DFT results

Task: estimate the SG4 result for ordered In₂SSe₁.₅Te₀.₅ (Pm, #6) (remark: doubtful: the gap is so narrow that the bands may be crossed or inverted).
Answer: calculated min. direct gap 0.344 eV

Task: estimate the HSE06+D3 result for a 2D slab of SiBiTe₃ (R-3, #148) (2 ML).
Answer: calculated min. direct gap 1.814 eV and hole eff. mass (directional harmonic avg.) 0.623 m_0
When bulk SiBiTe3 (R-3) is measured, the band gap is 0.25 eV (infrared absorption edge).

Task: estimate the HSE result for GeAs₂Te₄ (R-3m, #166).
Answer: calculated min. direct gap 0.513 eV and hole eff. mass (directional harmonic avg.) 0.172 m_0

Q: What does HISS give for a 2D slab of AuAsTe (Pca2₁, #29) (1 ML)?
A: The calculated min. direct gap is 1.335 eV.

Q: What does N12-SX give for a (1 0 0) slab of MgBaAsF (P4/nmm, #129) (6.5 Å slab)?
A: The calculated min. direct gap is 1.694 eV.

Task: estimate the SCAN+rVV10 result for a (0 1 0) slab of SnAg₂RaS₄ (I222, #23) (3.6 Å slab).
Answer: calculated min. direct gap 2.373 eV

Task: estimate the HSE result for potassium hexafluoroarsenate (KAsF₆) (C2/m, #12).
Answer: calculated min. direct gap 8.360 eV

Task: estimate the HSE result for a (1 0 0) slab of SnGe₄Si (I-4m2, #119) (6.1 Å layer with hydrogen surface passivation).
Answer: calculated min. direct gap 1.798 eV and excess energy per unit surface area vs. the bulk and free H₂ molecules 0.254 J m-2